[r²SCAN] Ta₂MoN₃ [P6̄m2, no. 187]: density of states within about 0.2 eV of the Fermi energy = 0.375 states/eV per atom
[PBEsol] PtGeO2 [R-3m]: bulk elastic modulus = 164 GPa
[PBE] Ca2ZnN2 [I4/mmm], +1.6% biaxial strain in the (001) plane: mean atomic volume = 17 Å3/atom; vs expt.: unstrained Ca2ZnN2 (I4/mmm): volume = 16.26 Å³/atom (diffraction)
[PBEsol] CuInS₂ [R3̄m, no. 166]: formation energy from the elements = -0.4 eV/atom; vs expt.: CuInS2 (I-42d): formation enthalpy = -222 kJ/mol (give or take 0.034, from 902 to 1,110 K, by Knudsen-cell mass spectrometry)